Computed values

Within PBE+D3, CsTmCdTe3 in Cmcm, no. 63 is found to have an a-axis lattice constant of 4.424 Å, a unit-cell edge length b of 16.734 Å and a c of 11.607 Å. Experiment gives CsTmCdTe3 (Cmcm) a = 4.457, b = 16.824, c = 11.696 Å (293 K, diffraction, on the paper's own axes).

Within BEEF-vdW, rock-salt neodymium nitride is found to have a formation energy from the elements of -1.33 eV atom⁻¹. Experiment gives it a formation enthalpy of -327 kJ/mol (rock salt).

Within r2SCAN, α-germanium selenide in Pnma, no. 62 is found to have a theoretical energy band gap of 1.10 eV. Experimentally, it has a band gap of 1.2 eV (optical).

cerium monosilicide in Pnma, no. 62 was studied in vdW-DF2, where its formation energy from the elements equals -0.54 eV atom⁻¹.

sulvanite Cu3VS4 in P-43m was studied in HSE06, where its theoretical energy band gap equals 2.05 eV. Experimentally, it has a band gap of 1.55 eV (powder, optical spectroscopy).

K3CdB5O10 in P2_1/c, no. 14 was studied in r2SCAN+rVV10 (remark: it relaxed far from the starting structure), where its formation energy from the elements equals -2.44 eV atom⁻¹.

rutile cobalt(II) fluoride was studied in r2SCAN, where its a-axis lattice constant equals 4.667 Å and its c equals 3.189 Å. Experiment gives it a = 4.7, c = 3.18 Å (rutile).

Within r2SCAN+U, Reuss's bound, as under hydrostatic pressure, rhodochrosite (manganese carbonate) in R-3c, no. 167 is found to have a bulk modulus K of 105 GPa. In the lab, it shows a bulk modulus of 114 GPa (rhodochrosite, 300 K).

antifluorite lithium oxide (r2SCAN-optimized structure) was studied in evGW0, where its theoretical energy band gap equals 8.56 eV. Experiment gives it a band gap of 8.0 eV (single crystal).

rutile tin dioxide in P4_2/mnm, no. 136 was studied in HSEsol (remark: of the electrons alone, at long wavelengths), where its refr. index equals 1.97 and its birefringence magnitude equals 0.0917. Measurements on SnO2 (P42/mnm) find a refractive index of 2 (at 589 nm) and a size of the birefringence of 0.1 (cassiterite, single crystal, at 589 nm).

Within LAK, cesium tetrachlorocuprate in Pnma, no. 62 is found to have an a-axis lattice constant of 9.766 Å, a unit-cell edge length b of 7.543 Å and a c of 12.383 Å. In experiments on it, a = 9.77, b = 7.61, c = 12.41 Å (orthorhombic, single crystal, Pnma setting, x-ray diffraction, on the paper's own axes).

BiVO2(SeO3)2 in P21/c was studied in r2SCAN0, where its volume per atom equals 13.6 Å³/atom. Measurements on BiVO2(SeO3)2 (P21/c) find a volume of 13.71 Å³/atom (293 K, diffraction).

Within RPBE, Li2WO3(TeO3) in P2_1/c, no. 14 is found to have an a-axis lattice constant of 5.506 Å, a unit-cell edge length b of 13.611 Å, a c of 8.743 Å and a lattice angle β of 124.45 °.

Within r2SCAN+D3, AgAsSe2 in R-3m is found to have a volume per atom of 21.0 Å³/atom. Measurements on it find a volume of 22.54 Å³/atom (diffraction).

Within PBE0, EuOs4Sb12 in Im-3, no. 204 is found to have a formation energy from the elements of -0.27 eV atom⁻¹.

Zr3Al in Pm-3m, no. 221 was studied in HSE06+D3, where its Zr spin moment equals 0.00 μB.

B19 TiPt was studied in BEEF-vdW, where its Ti spin moment equals 0.00 μB.

A15 V3Si in Pm-3n was studied in revTPSS, where its volume per atom equals 12.7 Å³/atom. Experimentally, it has a volume of 13.30 Å³/atom (diffraction).

Within HSE06, Cd2SnO4 in Pbam is found to have a volume per atom of 12.7 Å³/atom. Measurements on it find a volume of 12.51 Å³/atom (diffraction).

Within HSEsol, Ruddlesden-Popper Sr2TiO4 in I4/mmm (remark: the highest polar mode's) is found to have a TO(Γ) frequency of 566 cm⁻¹.

scheelite-type potassium periodate was studied in HSE06, corrected for spin-orbit coupling, where its formation energy from the elements equals -0.61 eV atom⁻¹. Experiment gives it a formation enthalpy of -467.2 kJ/mol (298 K).

Within optB88-vdW, C15 TaV2 is found to have a net spin moment of 0.00 Bohr magnetons per atom.

Within optB88-vdW, PtSe2 in P-3m1 (remark: without LO-TO splitting) is found to have a highest-frequency Γ mode without LO–TO splitting of 211 cm⁻¹.

Within B3LYP, lithium metaborate in P2_1/c, no. 14 is found to have a theoretical smallest direct gap of 7.33 eV. Experiment gives it an optical gap of 7.56 eV (vacuum-UV transmission cutoff).